formula, symmetry, case, theory, remark, cell volume per atom [Å³/atom], experiment
ScIn2YN4, Pmm2, -, MACE-MPA-0 (machine-learned potential), -, 16, -
Mn6Cu2In, Immm, -, HSE, not the ground state; doubtful, 12, -
Mg3BN3, P4/mmm, biaxially strained by +0.75% in the (100) plane, SOGGA11, -, 11, unstrained Mg3BN3 (P63/mmc): volume = 12.46 Å³/atom (diffraction)
Co4RhNiAl6, Imm2, +0.5% uniaxial deformation along [001], PET-OMat-S (machine-learned potential), -, 12, -
tetragonal YSi2, -, -, PET-MAD-S 1.6 (machine-learned potential), -, 19, YSi2 (P6/mmm): volume = 17.71 Å³/atom (diffraction)
Sc4InGa2N7, R-3m, pressure: 4.5 GPa, MACE-MPA-0 (machine-learned potential), -, 11, -
Mg3CuO4, R-3m, -, GGA-PBEsol, -, 9, -
NpGa2, Fd-3m, -, MACE-MPA-0 (machine-learned potential), -, 19, -
LaAlAs2O6, R-3, -, r²SCAN, -, 13, -
KLaSn2O6, P4/mmm, +1.2% uniaxial deformation along [100], MACE-MPA-0 (machine-learned potential), -, 14, -
La2GeBr2, P-3m1, -, HSE06+D3, -, 34, -
Sn9Si7, P3m1, biaxially strained by -1.5% in the (0001) plane, GFN1-xTB (tight binding), -, 28, -
Ni3Ga, I4/mmm, -, GGA-PBEsol, -, 11, -
Zr6CrAs2, P-62m, pressure: 15 GPa, GGA-PBEsol, -, 17, -
CoAg4Cu3, P3m1, biaxially strained by +1.5% in the (10-10) plane, r²SCAN, -, 15, -
CaSnTeO6, P312, -, HSE, -, 13, -
In2CN2O2, P6_3/mmc, -, LDA, -, 12, -
In3As2Sb, P31m, -, PET-OMat-S+D3(BJ) (machine-learned potential), -, 31, -
MgZrNi2, P4/mmm, "P4/mmm site ordering, fraction of unlike pairs = 67%", EAM (force field), -, 16, -
Pb4SSe2Te, F222, +1.5% biaxial strain in the (110) plane, PET-OMAD-S (machine-learned potential), -, 30, -
BaHfAs2O8, C2/m, -, HSE, -, 16, -
Ni5AgIn9, P31m, -, r²SCAN, -, 18, -
CaLaAuSSe2, Cmcm, pressure: 2 GPa, PET-OMat-S (machine-learned potential), -, 24, -
Sn4N2TeSe, P-6m2, -, r²SCAN, -, 21, -
MoRuAl, P-6m2, -, OFR2, -, 14, -
CrB-type VB, Cmcm, -3% uniaxial deformation along [010], GGA-PBEsol, -, 9, "unstrained VB (Cmcm): volume = 9.16 Å³/atom (295 K, diffraction)"
VS2H, R3m, +3% uniaxial deformation along [1-100], HSE06+D3, -, 13, -
FeB-type MnB, -, -, GGA-PBEsol, -, 8, volume = 8.58 Å³/atom (diffraction)
W2GaC, P6_3/mmc, -, SevenNet-0 (machine-learned potential), -, 13, -
C6H8B2O4, P-1, biaxially strained by +2.4% in the (010) plane, HSE06+D3, -, 9, "unstrained C6H8B2O4 (P-1): volume = 9.30 Å³/atom (293 K, diffraction)"
InCdSb, R3m, -, SOGGA, -, 27, -
Pb3MnBi2O9, P-3m1, -, HSE, -, 14, -